GeSn₃O₈ (space group P-4m2, No. 115) by DFT (PBE) => bulk modulus B0 143 GPa
ω-Ti, uniaxial strain ∥ [11-20]: +1%, transverse dimensions constant by spline MEAM (force field) => softest optical mode frequency at q = 0 (negative if unstable) 127.9 cm^-1
fcc Li by DFT (PBEsol) (remark: doubtful: the k-mesh, or the interpolation on it, may be too coarse) => average volume per atom 20.2 Å3/atom [measured: volume 21.35 Å³/atom (diffraction)]
body-centered cubic La, 1 GPa by SCAN => average volume per atom 36.8 Å3/atom [measured: La (Fm-3m) at ambient pressure: volume 37.30 Å³/atom (diffraction)]
Ti₃Ta₃Al₂C₄ (space group P3m1, No. 156), (10-10) in-plane biaxial strain of +1% by r2SCAN meta-GGA => N(E) within ~0.4 eV of EF 0.309 states/eV per atom
Zr₃TaC₄ (space group Pm-3m, No. 221) by r2SCAN meta-GGA => average volume per atom 12.5 Å3/atom
W₂C (space group P-31m, No. 162), (0001) in-plane biaxial strain of +3% by r2SCAN meta-GGA => out-of-plane strain ε⊥ for the (0001) orientation -2.853 %
InGaS2 (space group P-6m2) by PBE+D3(BJ) => C13 11.36 GPa, C33 39.11 GPa, C44 8.99 GPa, Poisson's ratio (Voigt–Reuss–Hill average) 0.265
TaNbN2 (space group Pmm2), +1% biaxial strain in the (001) plane by DFT (PBE) => calculated VBM–CBM gap 0.00 eV
TiVMnFe (space group P4mm, No. 99), 5 GPa by DFT (PBEsol) (remark: doubtful: the average over energy may be far from the value at the Fermi level itself, and can even change the other way) => N(E) within ~0.2 eV of EF 0.286 states/eV per atom
KAgCl₂ (space group P-3m1, No. 164), at the lattice parameters of RbAgCl₂ by PW91 => average electron effective mass 0.40 m0
WMoN₂ (space group P-3m1, No. 164), (0001) in-plane biaxial strain of -1% by MACE-MPA-0 (machine-learned potential) => average volume per atom 9.8 Å3/atom
MnFe₂PtCo₈ (space group Pmm2, No. 25) by PET-OMat-S (machine-learned potential) (remark: without LO-TO splitting) => top zone-centre optical mode 275 cm^-1
Ga₂AlBN₄ (space group Cm, No. 8) by DFT (PBEsol) => low-frequency dielectric constant 16.5
Ba₂ZrTiO₆ (space group Pmm2, No. 25), uniaxial strain ε = +1.5% along [001] by HSE06 hybrid DFT => calculated minimum direct band gap 4.335 eV
chalcopyrite MgSiN₂, -3.6% biaxial strain in (001), no Poisson relaxation by DFT (PBEsol) => strain energy per atom 38.57 meV atom⁻¹, mean in-plane stress σ∥ (positive = tensile) -17.27 GPa
Sn₂SSe (space group Pmn2₁, No. 31) by optB88-vdW => calculated VBM–CBM gap 0.66 eV
ZrIr4Hg (space group F-43m) by DFT-LDA => theoretical density 18.21 g/cm³, mean NN distance 2.720 Å, unit-cell parameter a 7.287 Å, average nearest-neighbor distance at the 16-coordinate Hg site 3.054 Å
LiNiGa2 (space group Fm-3m), on the lattice of LiPtGa2 by DFT (PBE) => mean NN distance 2.677 Å, average nearest-neighbor distance at the 8-coordinate Ni site 2.677 Å
TiNbRu₂ (space group P4/mmm, No. 123), uniaxial strain ε = -1.5% along [110] by DFT (PBEsol) => N(E) within ~0.2 eV of EF 0.771 states/eV per atom, mean Fermi velocity ⟨vF⟩ 3.613 10⁵ m/s, strain energy per atom 2.736 meV atom⁻¹, uniaxial stress (tension positive) -3.447 GPa
SbFeO₃ (space group R3c, No. 161) by revTPSS => max. atomic spin moment ms 3.757 μB
NaSc₂AuO₄ (space group C2/m, No. 12) by DFT (PBE) => unit-cell parameter a 12.71 Å, unit-cell edge length b 3.261 Å, cell length c 5.608 Å, theoretical density 5.410 g/cm³, mean NN distance 2.077 Å, conventional unit cell angle β 99.17 degrees
Al₂Ga₂SiO₈ (space group C2/m, No. 12) by DFT (PBEsol) => calculated minimum direct band gap 3.391 eV
Ta3Nb2VN6 (space group P-6), +1% uniaxial strain along [0001] by PET-OMAD-S (machine-learned potential) => strain energy per atom 1.765 meV atom⁻¹, uniaxial stress (tension positive) 5.226 GPa
TaMoSSe₃ (space group P3m1, No. 156), +2% biaxial strain in (0001), no Poisson relaxation by PBE+D3(BJ) => mean NN distance 2.533 Å, shortest Ta–X distance (X in the first shell) 2.473 Å, longest center-to-vertex distance in the Ta coordination polyhedron 2.603 Å
PtTe₂, 2D sheet, uniaxial strain εxx = +0.75%, x ∥ shortest lattice vector by r2SCAN meta-GGA => ionization potential 4.91 eV
YAl3N4 (space group P3m1) by DFT (PBE) (remark: doubtful: it includes the strain energy of another functional's geometry) => ΔHf -1.24 eV/atom
AsTe₂I (space group Pmma, No. 51) by PET-MAD-S 1.6 (machine-learned potential) => softest optical mode frequency at q = 0 (negative if unstable) -27.67 cm^-1
BaPbSn2O6 (space group P4/mmm), +1% uniaxial strain along [001] by WC (remark: doubtful) => direction-averaged hole mass mh (harmonic mean) 1.496 m0
rocksalt GaP (space group Fm-3m, No. 225) by GFN1-xTB (tight binding) => bulk modulus B0 80 GPa [measured: GaP (zincblende, F-43m): bulk modulus 88.7 GPa]
InAl3O6 (space group R3), +1.2% biaxial strain in the (0001) plane by DFT (PBEsol) => out-of-plane strain ε⊥ for the (0001) orientation -0.740 %
Cd₃HgTe₄ (space group P3m1, No. 156), (0001) in-plane biaxial strain of -0.5% by Stillinger-Weber (force field) => average volume per atom 33.7 Å3/atom